Computed values

formula	space group	system	method	remark	result	experiment
layered lithium nickel oxide	R-3m	4 GPa	PBEsol	-	calculated band gap 0.00 eV	LiNiO2 (R-3m) at ambient pressure: band gap = 0.4 eV (powder)
Cs2GeCl5Br	I4mm	-	PBEsol	doubtful	hole effective mass (harmonic mean over directions) 1.324 m0	-
Mg3Zn3S2Se4	P3m1	1 GPa	WC	-	calculated direct band gap 1.920 eV	-
C4H12F4O2Se2Sn2	P-1	2 GPa	r2SCAN+D3(BJ)	-	minimum optical phonon frequency ω_min at the Γ point (imaginary modes negative) 57.04 cm⁻¹	-
aluminum selenide (AlSe2)	P63/mmc	-	OFR2	doubtful: it includes the strain energy of another functional's geometry	E_f -0.47 eV/atom	-
CI2Se4	Pna21	2 GPa	r2SCAN+rVV10	-	effective mass of electrons 0.40 m0	-
CV2	P-3m1	-	r²SCAN	-	lattice constant a 2.877 Å; length of lattice vector c 4.502 Å; density 5.861 g/cm3; nearest-neighbor distance averaged over all atoms 2.017 Å	a = 2.906, c = 4.597 Å (Mo2C type, pseudohexagonal), density = 5.75 g/cm³ (Mo2C type, x-ray)
W2Pd2AgAu	Imma	at 8 GPa	PET-OMat-S (machine-learned potential)	-	volume 15.6 Å³ per atom	-